DFT results

With TASK, we obtain for the (100) surface of RbSrSb (P4/nmm) (8.4 Å film) a calculated band gap of 2.30 eV. With HSE06 hybrid DFT, we obtain for Mn-site Fe (8-fold site) in La3Mn2Sb3O14 (R-3m) (1 in 4) a calculated gap between filled and empty levels of 1.215 eV, a net spin moment of the cell of 19 μB and a largest spin moment on one atom of 4.586 μB. Calculations on the (10-11) surface of SrMg2Cu2Sn2 (R-3m) (11.5 Å film) with optB86b-vdW yield a density of states within about 0.2 eV of the Fermi level of 0.345 states/eV per atom. Calculations on Fe-site Co (4-fold site) in Fe3B2 (P4/mbm) (1 in 24) with r2SCAN meta-GGA yield a density of states within about 0.4 eV of the Fermi level of 0.409 states/eV per atom, a spin polarisation near the Fermi level of -29.81 %, a net spin moment of the cell of 56.26 μB and a largest spin moment on one atom of 2.734 μB. With MACE-MPA-0 (machine-learned potential), we obtain for Pt3RhAl4 (Im-3m) a volume of 14.4 Å³/atom. With Hartree-Fock, we obtain for HfZr2SnO8 (P-42m) an energy of mixing from Zr3SnO8 and Hf3SnO8 in the P-43m structure of -0.926 meV/atom. Calculations on Cr2NiB2 (Immm) with GGA-PBEsol yield a formation energy of -0.44 eV/atom. Calculations on the (11-20) surface of NiPtBi2 (P-3m1) (4.3 Å film) with HSE06 hybrid DFT (remark: doubtful) yield a work function of 3.81 eV. Calculations on a neutral B-on-Fe antisite (3-fold site) in Fe12B5Si (Immm) (36-atom cell) with r²SCAN+rVV10 yield a density of states within about 0.4 eV of the Fermi level of 0.542 states/eV per atom, a spin polarisation near the Fermi level of -32.15 %, a net spin moment of the cell of 52.02 μB and a largest spin moment on one atom of 2.666 μB. Calculations on Al3GaTe10 (P1) with TASK yield a mean electron effective mass of 0.49 m_e. With r2SCAN meta-GGA, we obtain for a neutral Ti monovacancy in TiCoGe2 (P4/nmm) (32-atom cell) a density of states within about 0.4 eV of the Fermi level of 0.535 states/eV per atom. With SOGGA, we obtain for Fe2Ti3O8 (C2/m) a density of states within about 0.4 eV of the Fermi level of 0.478 states/eV per atom, a spin polarisation near the Fermi level of -97.08 % and a largest spin moment on one atom of 3.582 μB. With r2SCAN meta-GGA, we obtain for a neutral C monovacancy in Zr4GaGeC2 (P-6m2) (32-atom cell) a density of states within about 0.4 eV of the Fermi level of 0.404 states/eV per atom. With optB88-vdW, we obtain for TaIr4Al5 (P4/mmm) a density of states within about 0.4 eV of the Fermi level of 0.274 states/eV per atom. With GGA-PBEsol, we obtain for MnNi5 (P-62m) (remark: without LO-TO splitting) a highest zone-center phonon frequency of 301 cm-1. With DD-r²SCANH, we obtain for GaAl5N4P2 (Cm) a calculated widest gap near the Fermi level of 1.604 eV and a calculated gap between filled and empty levels of 1.604 eV. Calculations on the (110) surface of ScPdAg (I4mm) (9.7 Å film) with vdW-DF-cx (remark: doubtful) yield a density of states within about 0.2 eV of the Fermi level of 0.613 states/eV per atom. Calculations on O-site N (3-fold site) in BaSrSe2O8 (R-3) (1 in 32) with GGA-PBEsol yield a net spin moment of the cell of 1 μB and a largest spin moment on one atom of 0.596 μB. Calculations on a neutral Au monovacancy in ZrCo4Au (F-43m) (24-atom cell) with GGA-PBEsol (remark: doubtful) yield a net spin moment of the cell of 19.71 μB. Calculations on Zn substituting for In in HgInCl (I4/mmm) (1 in 10) with HSE06 hybrid DFT (remark: doubtful: it includes the strain energy of another functional's geometry) yield a substitution energy of 0.88 eV. Calculations on UAu2 (P6/mmm) with rVV10 (remark: not the ground state) yield a density of states within about 0.2 eV of the Fermi level of 1.603 states/eV per atom, a mean Fermi velocity of 1.997 10⁵ m/s, a spin polarisation near the Fermi level of 66.53 % and a largest spin moment on one atom of 1.938 μB. Experiment gives it an ordered moment of 1 μB (for U, 2 K, magnetometry and neutron diffraction). Calculations on MnNi3 (R-3m) with PET-OMat-S (machine-learned potential) yield a volume of 11.3 Å³/atom. Experiment gives MnNi3 (Pm-3m) a volume of 11.60 Å³/atom (diffraction). With rMS-RPBEl, we obtain for the (100) surface of Sc5Se4S (I4/m) (8.5 Å film) a work function of 2.60 eV. Calculations on the (110) surface of LaY3In2 (Pmc21) (4.7 Å film) with r2SCAN meta-GGA yield a density of states within about 0.2 eV of the Fermi level of 1.033 states/eV per atom.